MoPd<sub>3</sub> (space group P6<sub>3</sub>/mmc, #194) by PET-OMat-S (machine-learned potential) → C44 63.12 GPa, VRH Poisson's ratio 0.338, polycrystalline longitudinal sound velocity 5.263 km s⁻¹, aggregate shear-wave velocity V<sub>S</sub> 2.604 km s⁻¹, Debye characteristic temperature from elastic data 351.8 K
PuAl (space group P4/mmm) by PBEsol (remark: doubtful) → DOS near E<sub>F</sub> (about ±0.4 eV) 2.018 states/eV per atom
C<sub>6</sub>H<sub>7</sub>NSe<sub>3</sub> (space group P2<sub>1</sub>/m, #11) by r2SCAN (remark: doubtful) → average electronic part of the relative permittivity 3.484, static refractive index n(0) averaged over directions 1.867
CdHgZn2Te4 (space group Aem2), Cm order with 62% unlike pairs by MACE-MPA-0+D3(BJ) (machine-learned potential) → enthalpy of formation -0.30 eV atom⁻¹
ZnAlInS<sub>2</sub>Te<sub>2</sub> (space group C2, #5) by WC (remark: doubtful) → conduction-band effective mass 0.23 m0
Pt<sub>3</sub>AuSn<sub>8</sub> (space group R-3, #148), under an applied pressure of 4.5 GPa by r2SCAN → calculated electronic band gap 0.00 eV
Rh<sub>2</sub>CoAl<sub>3</sub> (space group P4/mmm, #123) by PBEsol → lowest optical-branch frequency at the BZ center (negative for an imaginary mode) 125.7 cm⁻¹
ordered Sn<sub>0.5</sub>Ge<sub>0.5</sub>Se (space group P4/mmm, #123) by SevenNet-l3i5 (machine-learned potential) → arithmetic mean of the Voigt and Reuss shear moduli 28.43 GPa, aggregate Young's modulus Y (VRH) 72.47 GPa, C11 89.01 GPa, C12 56.58 GPa, C13 14.35 GPa, C33 133.1 GPa
Mn<sub>2</sub>P (dimanganese phosphide) (space group P6<sub>3</sub>/mmc, #194) by optB88-vdW → volume per atom 11.5 A^3/atom; vs experiment: Mn2P (P-62m): volume = 12.26 Å³/atom (diffraction)
Rb<sub>2</sub>Ag<sub>2</sub>HfTe<sub>4</sub> (space group C2/m, #12), (001) biaxial strain, ε = +1% by SOGGA → volume per atom 30.4 A^3/atom
HfScZn<sub>4</sub> (space group P6<sub>3</sub>mc, #186) by PBEsol → lowest optical-branch frequency at the BZ center (negative for an imaginary mode) 63.16 cm⁻¹
Ba<sub>3</sub>MgTa<sub>2</sub>S<sub>9</sub> (space group P-3m1, #164) by HSE06 → calculated minimum direct band gap 1.406 eV, reciprocal of the direction-averaged inverse hole effective mass 0.550 m0
LuZrSbO<sub>6</sub> (space group P312, #149) by TASK → conduction-band effective mass 0.62 m0
WV<sub>2</sub>O<sub>6</sub> (space group C2, #5), without spin polarization by r2SCAN (remark: doubtful: it includes the strain energy of another functional's geometry) → relative energy vs. FM start 488.7 meV per V atom
CaH<sub>2</sub>Te<sub>2</sub> (space group P-3m1, #164) by MS1 → conduction-band effective mass 0.53 m0
InSe (indium(II) selenide), two-dimensional (2D) nanosheet, uniaxial strain of +1.6% parallel to the shortest primitive vector by PET-OMAD-S+D3(BJ) (machine-learned potential) → elastic strain energy 1.164 meV per atom, σ<sub>2D</sub> (uniaxial, tensile positive) 0.697 N/m